NbFeCaSrO6 (No. 216), at 10 GPa
functional: PET-OMat-S (machine-learned potential)
cell volume per atom: 11.5 Å³ per atom

aluminum arsenate (AlAsO4) (No. 82), -1% uniaxial strain along [001]
functional: PET-OMat-S+D3(BJ) (machine-learned potential)
cell volume per atom: 16.1 Å³ per atom
experimental value: unstrained AlAsO4 (P3121): volume 13.63 Å³/atom (293 K, diffraction)

VTaO5 (No. 6), at 3 GPa
functional: PBEsol
cell volume per atom: 11.9 Å³ per atom
experimental value: VTaO5 (Pnma) at ambient pressure: volume 16.19 Å³/atom (diffraction)

tetragonal barium tetrafluorostannate
functional: rev-vdW-DF2
cell volume per atom: 17.4 Å³ per atom

Co2ZrSi2 (I4/mmm), +2% biaxial strain in the (001) plane
functional: PBE
cell volume per atom: 13.9 Å³ per atom

V3ZrN4 (No. 65)
functional: PET-OMat-S (machine-learned potential)
remark: not the ground state
cell volume per atom: 9.7 Å³ per atom

Hf5C4N (No. 166), +2.4% biaxial strain in the (0001) plane
functional: r2SCAN
cell volume per atom: 12.7 Å³ per atom

Pb2CGe (Cm)
functional: PBE
cell volume per atom: 24.5 Å³ per atom

ordered NiPtGe0.5Si1.5 (No. 6), -1.6% uniaxial strain along [010]
functional: RPBE
cell volume per atom: 14.5 Å³ per atom

2H-CuAlO2 (P63/mmc)
functional: AM05
cell volume per atom: 9.9 Å³ per atom
experimental value: volume 9.99 Å³/atom (diffraction)

ordered Hf0.5Ti0.25Zr0.25O2 (No. 10)
functional: PBE
cell volume per atom: 12.3 Å³ per atom

NbVO4 (No. 65), +1% biaxial strain in the (100) plane
functional: PET-OMat-S (machine-learned potential)
cell volume per atom: 11.8 Å³ per atom

barium aluminum tantalate (Ba2AlTaO6) (No. 225)
functional: SevenNet-0 (machine-learned potential)
cell volume per atom: 13.1 Å³ per atom

aluminum vanadate (AlVO4) (No. 113)
functional: PBE
cell volume per atom: 9.9 Å³ per atom

TeSe2 (P43212), +1% biaxial strain in the (110) plane
functional: PBE
cell volume per atom: 32.7 Å³ per atom

ordered Mg0.25Zn0.75S0.75Se0.25 (No. 6)
functional: PBE
cell volume per atom: 21.8 Å³ per atom